How well do first-principles methods describe C3H3O3N7 (P-1)?

### Volume
| source | value | notes |
|---|---|---|
| HSE06+D3 | 11.02 Å³/atom | calculated |
| rVV10 | 10.7 Å³/atom | calculated |
| r²SCAN+D3(BJ) | 10.66 Å³/atom | calculated |
| r²SCAN+rVV10 | 10.41 Å³/atom | calculated |
| PET-MAD-S 1.6+D3(BJ) (machine-learned potential) | 10.72 Å³/atom | calculated |
| expt. | 10.86 Å³/atom | 150 K, diffraction |